Calculated properties

Calculations on wurtzite zinc sulphide (space group P6$_{3}$mc) (wurtzite input cell) with PBE yield a lowest optical phonon at the zone centre (negative if imaginary) of 67.00 cm⁻¹, a mean electronic relative permittivity of 5.845, a long-wavelength refractive index (mean over directions) of 2.418 and a birefringence (extraordinary less ordinary index) of 0.023. In experiments on ZnS (F-43m), the refractive index is 2.26 (infrared ATR crystal). In experiments on ZnS (wurtzite, P63mc), the size of the birefringence is 0.004 (single crystal, at 1400 nm). In experiments on ZnS (zincblende, F-43m), the electronic permittivity is 5.
With PBEsol, we obtain for zirconium dioxide (space group P4$_{2}$/nmc) (remark: doubtful) a shear modulus (Hill average) of 76.81 GPa, a Young's modulus (Hill average) of 203.1 GPa, a Poisson's ratio (Hill average) of 0.322, a longitudinal speed of sound in a polycrystal of 6.904 km/s and a transverse speed of sound in a polycrystal of 3.535 km/s. As measured, ZrO2 (P42/nmc) has a Young's modulus of 210 GPa (tetragonal, ceramic, approximate value, Y2O3-stabilised) and a Poisson's ratio of 0.31 (298 K, partially stabilised with 3 mol% Y2O3). As measured, ZrO2 (phase not stated) has a shear modulus of 95 GPa (ceramic, 298 K, dense, CaO-stabilised), a longitudinal speed of sound of 7020 m/s (ceramic, sample density 5.70 g/cm3) and a transverse speed of sound of 3660 m/s, or 3.66 km/s (ceramic, sample density 5.70 g/cm3).
With r2SCAN+rVV10, we obtain for AlB$_{3}$N$_{4}$ (space group P$\bar{6}$m2) a calculated smallest direct gap of 3.593 eV.
With PBEsol, we obtain for face-centered cubic titanium a volume of 16.7 Å³/atom. As measured, Ti (P63/mmc) has a volume of 17.64 Å³/atom (diffraction).
Calculations on Ru3IrO8 (space group P2/m) (+1.5% shear strain between [100] and [001]) with PBE yield a density of states within about 0.4 eV of the Fermi level of 0.606 states/eV per atom, an energy relative to the unstrained cell of 1.599 meV/atom and a shear stress of 3.195 GPa.
With PET-MAD-S 1.6 (machine-learned potential), we obtain for Ti$_{5}$HfCN$_{5}$ (space group Cm) a shear modulus (Hill average) of 157.5 GPa, a Young's modulus (Hill average) of 389.9 GPa, a Poisson's ratio (Hill average) of 0.238, a longitudinal speed of sound in a polycrystal of 8.163 km/s, a transverse speed of sound in a polycrystal of 4.785 km/s and an elastic Debye temperature of 731.7 K.
Calculations on ordered Sn$_{0.25}$Si$_{0.75}$C (space group P$\bar{4}$3m) with LDA yield a lowest optical phonon at the zone centre (negative if imaginary) of 232.9 cm⁻¹.
Calculations on the Co-Ir-Ni-Cu compound Co$_{2}$Ir$_{2}$NiCu$_{3}$ (space group P1) ((001)-plane biaxial strain: +0.8%) with PBE yield a volume of 12.5 Å³/atom.
Calculations on cobalt diarsenide (space group Pnnm) (uniaxial [100] strain of +1%) with PET-OMAD-S (machine-learned potential) yield an energy relative to the unstrained cell of 0.750 meV/atom and a uniaxial stress, positive in tension of 1.582 GPa.
Calculations on Sc$_{2}$CO (space group P3m1) (at the lattice parameters of Ga$_{2}$CO) with HSEsol yield a calculated smallest direct gap of 2.088 eV.
Calculations on the Ni-Fe-Sn compound Ni$_{3}$Fe$_{3}$Sn$_{2}$ (space group P$\bar{6}$m2) with PBE yield a magnetic moment of 0.91 μB/atom.
Calculations on the cadmium lead telluride CdPbTe$_{2}$ (space group P3m1) (at the lattice parameters of CdHgTe$_{2}$) with B3LYP yield a calculated smallest direct gap of 2.102 eV.
With PBE+U, we obtain for the yttrium erbium vanadium oxide YEr$_{3}$V$_{4}$O$_{16}$ (space group C222) a lattice constant a of 6.328 Å, a lattice constant b of 10.13 Å and a lattice constant c of 10.13 Å.
With r²SCAN, we obtain for SnGe3 (space group P-4m2) (+2% biaxial strain in the (100) plane) a lowest optical phonon at the zone centre (negative if imaginary) of 69.50 cm⁻¹.
With PBE, we obtain for the zirconium tungsten nitride ZrW$_{2}$N$_{3}$ (space group C2/m) a density of 12.76 g/cm³, a mean distance to the nearest neighbour of 2.148 Å, a lattice constant a of 13.48 Å, a lattice constant b of 3.394 Å, a lattice constant c of 5.822 Å and a β of the conventional cell of 101.8 °.
With B3LYP, we obtain for the rubidium barium iodide RbBaI$_{3}$ (space group Pnma) (at the lattice parameters of RbPbI$_{3}$) a calculated smallest direct gap of 4.674 eV.